DFT results

orthorhombic ORaSeZn (Cmcm) by Boltzmann equation in the hybrid HSE06 -> relative coherence contribution to the lattice thermal conductivity at room temperature (BTE, HSE06) 10.02 %, κL,max/κL,min at room temperature (HSE06, BTE) 2.05, smallest principal value of the lattice thermal conductivity tensor at room temperature (HSE06) 1.27 W m-1 K-1, average fractional linewidth Γ/ω at room temperature from the HSE06 phonon BTE 4.15 %, HSE06-BTE ⟨κl⟩ at room temperature 1.91 W m-1 K-1
Y2NS (R-3m) by Boltzmann equation in the hybrid HSE06 -> relative coherence contribution to the lattice thermal conductivity at room temperature (BTE, HSE06) 0.44 %, average fractional linewidth Γ/ω at room temperature from the HSE06 phonon BTE 0.97 %
rhombohedral Bi2CuFeO6 (R3) by Boltzmann equation in the hybrid HSE06 -> relative coherence contribution to the lattice thermal conductivity at room temperature (BTE, HSE06) 16.02 %, average frequency-normalised phonon broadening at room temperature at the HSE06 level 4.5 %
tetragonal As4BeSn2Zn (I-42m) by Boltzmann equation in the hybrid HSE06 -> relative coherence contribution to the lattice thermal conductivity at room temperature (BTE, HSE06) 0.39 %, κL,max/κL,min at room temperature (HSE06, BTE) 1.24, HSE06 Boltzmann-transport lattice thermal conductivity κl along the poorest-conducting direction at room temperature 18.19 W m-1 K-1, average fractional linewidth Γ/ω at room temperature from the HSE06 phonon BTE 0.48 %, HSE06 lattice thermal conductivity κ_lat at room temperature, averaged over x, y and z 21.0 W m-1 K-1
tetragonal CuF4Sr (I4/mcm) by Boltzmann equation in the hybrid HSE06 -> relative coherence contribution to the lattice thermal conductivity at room temperature (BTE, HSE06) 9.47 %, average fractional linewidth Γ/ω at room temperature from the HSE06 phonon BTE 3.69 %
wurtzite BP (P63mc) by Boltzmann equation in the hybrid HSE06 -> relative coherence contribution to the lattice thermal conductivity at room temperature (BTE, HSE06) 0.00 %, κL,max/κL,min at room temperature (HSE06, BTE) 1.24, HSE06 Boltzmann-transport lattice thermal conductivity κl along the poorest-conducting direction at room temperature 408.07 W m-1 K-1, average fractional linewidth Γ/ω at room temperature from the HSE06 phonon BTE 0.10 %, HSE06 lattice thermal conductivity κ_lat at room temperature, averaged over x, y and z 472.3 W m-1 K-1; vs experimental value: BP (F-43m): thermal conductivity = 350 W/(m K) (300 K)
CaFe2O4-type BaGd2O4 by Boltzmann equation in the hybrid HSE06 -> relative coherence contribution to the lattice thermal conductivity at room temperature (BTE, HSE06) 10.31 %, average fractional linewidth Γ/ω at room temperature from the HSE06 phonon BTE 2.92 %
ilmenite-type MgSnO3 (R-3) by Boltzmann equation in the hybrid HSE06 -> relative coherence contribution to the lattice thermal conductivity at room temperature (BTE, HSE06) 2.33 %, κL,max/κL,min at room temperature (HSE06, BTE) 1.10, HSE06 Boltzmann-transport lattice thermal conductivity κl along the poorest-conducting direction at room temperature 12.02 W m-1 K-1, average fractional linewidth Γ/ω at room temperature from the HSE06 phonon BTE 1.35 %, HSE06 lattice thermal conductivity κ_lat at room temperature, averaged over x, y and z 12.8 W m-1 K-1; vs experimental value: MgSnO3 (phase not stated): thermal conductivity = 0.0761 W/(cm K) (317.3 K, bulk density 5.18 g/cm3, water absorption 0.26%)